{"formula": "CuAu-ordered Ga2PAs", "sg": "No. 115", "case": "on the lattice of Al2PAs", "xc": "DFT (LDA)", "theoretical minimum vertical band gap [eV]": 0.945, "expt.": "GaP0.5As0.5 (alloy, F-43m): smallest direct gap = 2.04 eV (polycrystal, 1e+17 carriers per cm³, 300 K, electroreflectance)"}
{"formula": "monoclinic NiAs2 (nickel diarsenide)", "sg": "No. 15", "case": "+1% uniaxial strain along [001]", "xc": "PET-OMAD-S (machine-learned potential)", "average volume per atom [Å3/atom]": 17.1, "expt.": "unstrained NiAs2 (Pnnm): volume = 16.29 Å³/atom (diffraction)"}
{"formula": "tetragonal PbHfBa2O6", "sg": "No. 87", "xc": "SevenNet-l3i5 (machine-learned potential)", "C44 [GPa]": 6.87, "isotropic Poisson ratio (VRH)": 0.396, "polycrystalline longitudinal sound velocity [km s⁻¹]": 4.637, "isotropic aggregate VS [km s⁻¹]": 1.922, "θD^el [K]": 259.2}
{"formula": "trigonal Pt2HfSe6", "sg": "No. 164", "case": "+0.5% uniaxial strain along [1-100]", "xc": "vdW-DF", "theoretical E_gap [eV]": 0.00}